Ta2NbMn3Co3Ga3 (Imm2) was studied in HSE (remark: doubtful), where its theoretical band gap equals 1.14 eV.
rhombohedral In3GaP4 (#160) was studied in HSE, where its theoretical band gap equals 1.29 eV. Experimentally, In0.75Ga0.25P (P63mc) has a band gap of 1.6 eV (nanostructure, 10 K, photoluminescence assigned to band-to-band emission).